First-principles data

| Crystal | Symmetry | Case | Functional | Calculated E_g^dir [eV] | experiment |
|---|---|---|---|---|---|
| KAuBrI | #160 | pressure: 1.5 GPa | HSE06 hybrid DFT | 0.759 | - |
| YTaO4 | P-4m2 | at 5 GPa | GW (G₀W₀@PBE) | 4.183 | YTaO4 (C2/c) at ambient pressure: band gap = 5.0 eV (transmittance) |
| ordered Mg₀.₅Zn₀.₅O | #160 | +2.4% (0001) biaxial strain | PBE0 | 3.991 | Mg0.5Zn0.5O (alloy, P63mc): band gap = 4.5 eV (film) |
| ordered KCl₀.₅Br₀.₅ | #166 | -1.6% (0001) biaxial strain | GGA-PBEsol | 4.325 | - |